Simulation summary

## ordered Hf0.5Zr0.25Ti0.25O2 (Cm, no. 8), (010) plane strained biaxially by -3%
DFT (r2SCAN) results
lattice parameter a: 10.71 Å
unit-cell parameter b: 4.035 Å
cell length c: 7.633 Å
crystal density: 6.715 g/cm3
average distance from each atom to its closest neighbor: 1.972 Å
distance from titanium to the closest atom in its first coordination shell: 1.878 Å

## cubic zirconium oxide (Fm-3m, no. 225)
DFT-PBE results
lattice parameter a: 5.116 Å
crystal density: 6.113 g/cm3
average distance from each atom to its closest neighbor: 2.215 Å
distance from zirconium to the closest atom in its first coordination shell: 2.215 Å
first-shell Zr bond distance (max.): 2.215 Å
observed: a = 5.08 Å (fluorite), density = 5.89 g/cm³ (cubic, single crystal)

## Cr2CdAs2O10 (Fddd, no. 70)
PBE+U results
lattice parameter a: 7.395 Å
unit-cell parameter b: 11.61 Å
cell length c: 16.98 Å

## ordered Zn0.5Cd0.5S0.5Se0.5 (Pm, no. 6), uniaxial strain ∥ [010]: -1%
DFT (r2SCAN) results
lattice parameter a: 7.132 Å
unit-cell parameter b: 4.012 Å
cell length c: 7.140 Å
crystal density: 5.022 g/cm3
average distance from each atom to its closest neighbor: 2.428 Å
distance from cadmium to the closest atom in its first coordination shell: 2.532 Å

## HgCu2SiSe4 (I-4, no. 82)
DFT-PBE results
lattice parameter a: 5.709 Å
cell length c: 11.46 Å
crystal density: 5.971 g/cm3
average distance from each atom to its closest neighbor: 2.413 Å
distance from silicon to the closest atom in its first coordination shell: 2.345 Å
first-shell Si bond distance (max.): 2.345 Å
observed: HgCu2SiSe4 (wurtz-stannite, Pmn21): density = 6.248 g/cm³ (300 K, X-ray)

## YGe2InTe5 (P3m1, no. 156), (0001) plane strained biaxially by -2%
rev-vdW-DF2 results
lattice parameter a: 4.189 Å
cell length c: 17.39 Å
crystal density: 6.200 g/cm3
average distance from each atom to its closest neighbor: 2.935 Å
distance from tellurium to the closest atom in its first coordination shell: 2.856 Å
first-shell Te bond distance (max.): 3.206 Å

## ordered Sn0.25Si0.25Ge0.5 (R3m, no. 160)
DFT-PBE results
lattice parameter a: 4.175 Å
cell length c: 20.54 Å
crystal density: 4.694 g/cm3
average distance from each atom to its closest neighbor: 2.491 Å

## ordered CrHf0.5Zr0.5N2 (Cmmm, no. 65), (001) plane strained biaxially by -1.5%
DFT-PBE results
lattice parameter a: 6.174 Å
unit-cell parameter b: 8.644 Å
cell length c: 3.157 Å
crystal density: 8.470 g/cm3
average distance from each atom to its closest neighbor: 2.158 Å
distance from zirconium to the closest atom in its first coordination shell: 2.175 Å

## Sn3CGe2 (I-4m2), +2.25% biaxial strain in the (001) plane
DFT-PBE results
lattice parameter a: 4.204 Å
cell length c: 17.34 Å
crystal density: 5.565 g/cm3
average distance from each atom to its closest neighbor: 2.513 Å
distance from germanium to the closest atom in its first coordination shell: 2.642 Å
first-shell Ge bond distance (max.): 2.648 Å

## ordered Ge1.5Si1.5N4 (Cc, no. 9), (100) plane strained biaxially by +1%
DFT-PBE results
lattice parameter a: 8.027 Å
unit-cell parameter b: 14.07 Å
cell length c: 5.883 Å
crystal density: 4.140 g/cm3
average distance from each atom to its closest neighbor: 1.772 Å
distance from nitrogen to the closest atom in its first coordination shell: 1.735 Å

## ordered Ba0.5Ca0.5Cd2Sb2 (P2/m, no. 10), uniaxial strain ∥ [010]: +3%
DFT-PBE results
lattice parameter a: 7.852 Å
unit-cell parameter b: 4.951 Å
cell length c: 8.202 Å
crystal density: 5.803 g/cm3
average distance from each atom to its closest neighbor: 3.011 Å
distance from calcium to the closest atom in its first coordination shell: 3.329 Å

## AlMn3 (I4/mmm, no. 139), (001) plane strained biaxially by +2%
DFT-PBEsol results
lattice parameter a: 3.827 Å
crystal density: 6.623 g/cm3
average distance from each atom to its closest neighbor: 2.521 Å
distance from aluminum to the closest atom in its first coordination shell: 2.521 Å
first-shell Al bond distance (max.): 2.706 Å
ε⊥ (normal to the (001) plane): -3.416 %

## LuBiAl2O6 (Fm-3m), at 9 GPa
DFT-PBEsol results
lattice parameter a: 7.303 Å
crystal density: 9.104 g/cm3
average distance from each atom to its closest neighbor: 1.977 Å
distance from aluminum to the closest atom in its first coordination shell: 1.826 Å
first-shell Al bond distance (max.): 1.826 Å
volumetric change: -3.818 %

## ordered Ge0.25Si0.75O2 (Pmmm, no. 47), at p = 10 GPa
DFT-PBEsol results
lattice parameter a: 2.715 Å
unit-cell parameter b: 5.925 Å
cell length c: 5.950 Å
crystal density: 4.942 g/cm3
average distance from each atom to its closest neighbor: 1.770 Å
distance from germanium to the closest atom in its first coordination shell: 1.823 Å

## W4SeS7 (Cm), -1% biaxial strain in the (100) plane
r2SCAN+D3(BJ) results
lattice parameter a: 25.69 Å
unit-cell parameter b: 3.152 Å
cell length c: 5.456 Å
crystal density: 7.990 g/cm3
average distance from each atom to its closest neighbor: 2.407 Å
distance from selenium to the closest atom in its first coordination shell: 2.516 Å

## GaSr6N5 (P63/mcm, no. 193)
DFT-PBEsol results
lattice parameter a: 6.630 Å
cell length c: 12.90 Å
crystal density: 4.500 g/cm3
average distance from each atom to its closest neighbor: 2.345 Å
distance from strontium to the closest atom in its first coordination shell: 2.570 Å
first-shell Sr bond distance (max.): 2.608 Å
observed: a = 6.667, c = 13 Å (173 K, diffraction)

## MnRbCsCl4 (I4mm, no. 107), (001)-layered antiferromagnetic order
DFT-PBE results
lattice parameter a: 5.159 Å
cell length c: 16.72 Å
crystal density: 3.099 g/cm3
average distance from each atom to its closest neighbor: 2.799 Å

## ordered Sn1.5Ge1.5N4 (Pm, no. 6), (100) plane strained biaxially by +0.75%
DFT-PBE results
lattice parameter a: 8.472 Å
unit-cell parameter b: 3.309 Å
cell length c: 8.601 Å
crystal density: 5.436 g/cm3
average distance from each atom to its closest neighbor: 1.917 Å
distance from tin to the closest atom in its first coordination shell: 2.003 Å

## Pd3Ni5 (I4/mmm, no. 139)
DFT-PBE results
lattice parameter a: 5.300 Å
cell length c: 7.254 Å
crystal density: 9.986 g/cm3
average distance from each atom to its closest neighbor: 2.608 Å

## AlIn2Cu3O6 (C2/m, no. 12), (010) plane strained biaxially by +4.5%
DFT-PBEsol results
lattice parameter a: 15.55 Å
unit-cell parameter b: 3.018 Å
cell length c: 7.055 Å
crystal density: 5.761 g/cm3
average distance from each atom to its closest neighbor: 1.966 Å
distance from indium to the closest atom in its first coordination shell: 2.176 Å

## Ni9EuSi4 (I4/mcm, no. 140)
PBE+U results
lattice parameter a: 7.827 Å
cell length c: 11.46 Å

## Ga4Fe3Ru3Tb10 (R3, no. 146)
DFT-PBE results
lattice parameter a: 13.47 Å
cell length c: 8.241 Å

## CoIrRu (P3m1, no. 156), (0001) plane strained biaxially by -1.5%
DFT-PBEsol results
lattice parameter a: 2.604 Å
cell length c: 6.368 Å
crystal density: 15.65 g/cm3
average distance from each atom to its closest neighbor: 2.550 Å
distance from iridium to the closest atom in its first coordination shell: 2.589 Å
first-shell Ir bond distance (max.): 2.684 Å

## HfMgSc2O6 (R-3, no. 148), at p = 3 GPa
DFT-PBEsol results
lattice parameter a: 5.289 Å
cell length c: 14.55 Å
crystal density: 5.491 g/cm3
average distance from each atom to its closest neighbor: 2.026 Å
mean distance between the magnesium site and the 6 closest atoms: 2.095 Å